Simulation summary

compound & symmetry & system & functional & remark & result & expt. \\
\hline
W$_9$TeO$_{30}$ & Pmma, no. 51 & - & HSE06 & - & heat of formation -1.97 eV/atom & - \\
CsInSb & C2/m & - & r2SCAN+rVV10 & - & calculated band gap E$_g$ 0.54 eV & - \\
Bi2Sn2O7 & Cc & - & HSE06 & - & calculated minimum direct energy gap 3.77 eV & - \\
ScAgTe$_2$ & Fd$\bar{3}$m, no. 227 & - & r²SCAN & - & heat of formation -0.87 eV/atom & - \\
Ge$_2$MoN$_4$ & P$\bar{6}$m2, no. 187 & carriers: electrons & HSE06 with spin-orbit coupling where it matters, at 300 K & - & HSE06 electron DOS mass 0.81 m₀ & - \\
GaAl2P3 & Cc & - & r²SCAN & - & heat of formation -0.67 eV/atom & - \\
Ni$_2$GeTc$_2$TeO$_{14}$(0001) surface & P$\bar{3}$1c, no. 163 & - & r2SCAN+U+rVV10 & - & semi-local DFT ionization potential (IP) 9.04 eV; electron affinity χ from a semilocal functional 5.69 eV & - \\
AgZnSiO$_5$B & I$\bar{4}$, no. 82 & - & r²SCAN & - & volume 15.0 Å³/atom & - \\
In$_2$IrLi & Fm$\bar{3}$m, no. 225 & - & r2SCAN+rVV10 & - & volume 16.8 Å³/atom & volume 16.88 Å³/atom (diffraction) \\
Cu$_2$Y(11$\bar{2}$2) surface & P6/mmm, no. 191 & - & r²SCAN & - & work function φ 3.45 eV & - \\
AcAl3 & Cmcm & (131) surface & r²SCAN & - & surface energy σ 0.95 J/m^2 & - \\
Cu$_2$SrSi(102) surface & Pmmn, no. 59 & - & r²SCAN & - & work function φ 2.60 eV & - \\
SiC & P3, no. 143 & - & HSE06 & - & calculated band gap E$_g$ 3.22 eV & SiC (6-layer polytype, P63mc): band gap 3.02 eV (an indirect gap, less the exciton's binding energy, at 4.2 K, by photoluminescence) \\
AsS$_2$(10$\bar{1}$) surface & P2$_1$, no. 4 & - & r2SCAN+rVV10 & - & valence band maximum below the vacuum level 5.71 eV & - \\
Ba$_7$KSb$_3$Te$_3$(21$\bar{3}$1) surface & R3, no. 146 & - & r2SCAN+rVV10 & may be polar & surface energy σ 0.65 J/m^2 & - \\
MoW$_{12}$Ta$_3$N$_{24}$ & P6$_3$/mcm, no. 193 & - & r²SCAN & - & density 11.84 g cm⁻³; energy above the lowest-energy combination of other phases 27 meV/atom; cohesive energy per atom 6.70 eV/atom; DOS at the Fermi level 0.13 per eV per atom & - \\